## Zn₂SiGeN₄ in Pc, no. 7
PBE+D3(BJ) results
remark: doubtful: it includes the strain energy of another functional's geometry
E_mix (ref. ZnGeN₂ and ZnSiN₂, both Pna21): 2.604 meV/atom

## Mo₃WS₄Se₄ in P3m1, no. 156, neutral point defect Se_{S} (site 2 of 4), 36-atom simulation cell
HSE06@PBE results
theoretical width of the largest electronic gap close to EF: 0.980 eV
theoretical electronic gap between occupied and empty levels: 0.980 eV

## berndtite (tin disulfide) in P3̄m1, no. 164, atomically thin sheet, 2-layer slab
PBEsol+D3(BJ) results
VBM depth below vacuum: 6.62 eV
observed: SnS2 (P-3m1): ionisation energy = 6.44 eV (single crystal, 300 K, slight surface contamination, possible band bending, XPS)

## Au in Fm-3m, Ag substituting for Au, 1 in 27
PBE results
substitution energy: -0.19 eV

## B₄N₃P in R3̄m, no. 166, atomically thin sheet, 3-layer slab
r²SCAN+D3(BJ) results
remark: doubtful
VBM depth below vacuum: 5.95 eV

## (100) Cu₂LiP₂ surface in I4/mmm, no. 139, 3.9 Å slab
PBE results
surface energy per unit area: 0.65 J m-2

## ZrTiO4 in P2/c, (001) surface, 7.7 Å film
PBE results
theoretical lowest direct band-gap energy E_dir: 2.494 eV
observed: bulk ZrTiO4 (alloy, Pbcn): band gap = 3.65 eV (diffuse reflectance at room temperature)

## AlGaIn₂O₆ in R3, no. 146
PBEsol results
K0: 179 GPa

## AlNbO4 in Pnc2, (010) surface, 6.9 Å film
r2SCAN results
conduction band minimum below the vacuum level: 4.65 eV

## AlNaCs₂Cl₆ in Fm3̄m, no. 225, neutral point defect V_{Cs}, 30-atom supercell, referenced to the pure elements
MACE-MPA-0+D3(BJ) (machine-learned potential) results
E_f: 4.98 eV

## HfZrSi2O8 in I-4m2
PBE results
highest Γ-point phonon frequency of the simulation cell: 982.6 cm^-1
E_mix (ref. HfSiO₄ and ZrSiO₄, both I41/amd): 0.129 meV/atom

## YTaO4 in C2/m, Hf substituting for Ta, 25% Hf
WC results
total magnetic moment per cell: 0.995 μ_B
maximum local spin moment: 0.256 μ_B

## NbP (niobium phosphide) in I4₁md, no. 109, (110) surface, 7.0 Å slab
PBE results
workfunction: 3.90 eV

## (001) AgAu₄ surface in Immm, no. 71, 14.7 Å slab
r²SCAN+D3(BJ) results
remark: doubtful: it includes the strain energy of another functional's geometry
surface energy per unit area: 1.41 J m-2

## Al₃In₅AsPSb₆ in Pm, no. 6
PBE0 results
theoretical band gap Eg: 1.38 eV

## Al₈Cr₄Th in I4/mmm, no. 139, point defect Co_{Cr}, x_Co = 25%
vdW-DF-cx results
DOS within ~0.4 eV of EF: 0.715 states/eV per atom
spin polarization around the Fermi energy: -6.71 %
total magnetic moment per cell: 4.316 μ_B
maximum local spin moment: 2.214 μ_B

## H2MgO2, sheet
HSE06 results
conduction band minimum below the vacuum level: 1.08 eV

## (110) Ag₂Sc surface in I4/mmm, no. 139, 5.0 Å slab
r2SCAN results
remark: doubtful: it includes the strain energy of another functional's geometry
surface energy per unit area: 1.17 J m-2

## Zn₄HgMg₃S₈ in R3m, no. 160
PET-OMAD-S (machine-learned potential) results
formation energy: -0.95 eV per atom

## TiZrSi₂ in Pmc2₁, no. 26, point defect In_{Si} (next to 2 Si, 3 Ti and 4 Zr), 1 of 16 replaced
PBE results
remark: doubtful: it includes the strain energy of another functional's geometry
substitution energy: 2.31 eV

## NbTiGe₂ in Cmmm, no. 65
PW91 results
theoretical band gap Eg: 0.00 eV

## GeSi₃C₃Sn in Cm, no. 8
MACE-MPA-0 (machine-learned potential) results
formation energy: 0.37 eV per atom

## B₆P₅N in Cm, no. 8, point defect Hg_{B} (site 4 of 4), 1 of 24 replaced
WC results
remark: doubtful: the moment doesn't fit the electron count, so bands are partly filled on this k-mesh
total magnetic moment per cell: 0.760 μ_B
maximum local spin moment: 0.175 μ_B

## Ta₂PdS₃Se₃ in Cm, no. 8, atomically thin sheet, 1-layer slab
LDA results
remark: doubtful: it includes the strain energy of another functional's geometry
formation energy: -0.80 eV per atom